First-principles data

Ti₄VIn₃ in P4/mmm by DFT (r2SCAN) → atomic volume 18.1 Å³ per atom
CaSbO(AsO₄) in P2₁2₁2₁ by DFT (r2SCAN) → atomic volume 14.9 Å³ per atom
Sc₈GaS₄ in I4/m by DFT (r2SCAN) → atomic volume 20.1 Å³ per atom
BiCrO3 in P21/c by r²SCAN+U → atomic volume 12.5 Å³ per atom; vs measured: BiCrO3 (C2/c): volume = 11.77 Å³/atom (80 K, diffraction)
C24H12B2N4S4 in P-1 by r²SCAN+rVV10 → atomic volume 11.9 Å³ per atom; vs measured: volume = 12.53 Å³/atom (173 K, diffraction)
SrPtF₆ in R-3 by DFT (r2SCAN) → atomic volume 15.7 Å³ per atom
KAg₂Br₄ in C2/c by r²SCAN+rVV10 → atomic volume 29.4 Å³ per atom
SmRuGe in P4/nmm by DFT (r2SCAN) → atomic volume 20.6 Å³ per atom; vs measured: SmRuGe (Pnma): volume = 19.11 Å³/atom (diffraction)
RbSbClF₃ in P-1 by DFT (r2SCAN) → atomic volume 21.6 Å³ per atom
PbIn2NpBr8 in P2/m by r²SCAN+U → atomic volume 39.0 Å³ per atom
CsHg₂MnBr₈ in P-1 by r²SCAN+U+rVV10 → atomic volume 31.2 Å³ per atom
BaBO₂(OH) in P2₁/c by DFT (r2SCAN) → atomic volume 13.8 Å³ per atom
C₆H₂₄Br₂N₄O₂ in P2₁/c by r²SCAN+rVV10 → atomic volume 8.6 Å³ per atom
MgPd2Sn in P4/mmm by DFT (r2SCAN) → atomic volume 16.8 Å³ per atom
MgTaN2 in P4/mmm by DFT (r2SCAN) → atomic volume 10.1 Å³ per atom
CuPO₄ in P2₁/c by DFT (r2SCAN) → atomic volume 11.2 Å³ per atom
C₃₀H₁₈N₄ in P-1 by r²SCAN+rVV10 → atomic volume 9.8 Å³ per atom; vs measured: volume = 10.63 Å³/atom (295 K, diffraction)
half-Heusler GdPtSb by DFT (r2SCAN) → atomic volume 24.3 Å³ per atom
LaScRuSi₂ in I-4m2 by DFT (r2SCAN) → atomic volume 19.5 Å³ per atom
C₂₁H₁₈O₇ in P1 by r²SCAN+rVV10 → atomic volume 9.0 Å³ per atom; vs measured: volume = 10.02 Å³/atom (293 K, diffraction)
Ca₅MgTe₆ in C2/m by r²SCAN+rVV10 → atomic volume 31.0 Å³ per atom
CsTlPu₂Cl₈ in P2/m by r²SCAN+U → atomic volume 36.1 Å³ per atom
SrScNi₁₀ in Pmmm by DFT (r2SCAN) → atomic volume 13.3 Å³ per atom
SrAgIn in Imm2 by DFT (r2SCAN) → atomic volume 27.6 Å³ per atom
Sr₃Zn₄Al₄ in I-43m by DFT (r2SCAN) → atomic volume 23.1 Å³ per atom
YbNi₄B in P6/mmm by DFT (r2SCAN) → atomic volume 12.0 Å³ per atom
MnCr₂RuO₈ in Cmmm by r²SCAN+U → atomic volume 9.8 Å³ per atom
CuNpI₆ in C2/m by r²SCAN+U+rVV10 → atomic volume 38.5 Å³ per atom
cobalt(III) bromide in C2/m by r²SCAN+U+rVV10 → atomic volume 25.5 Å³ per atom
AgZn₃F₈ in Cm by DFT (r2SCAN) → atomic volume 13.3 Å³ per atom
Nb₃Mo₂Rh in Cmmm by DFT (r2SCAN) → atomic volume 16.4 Å³ per atom
Na₂AgPdF₆ in P1 by DFT (r2SCAN) → atomic volume 14.2 Å³ per atom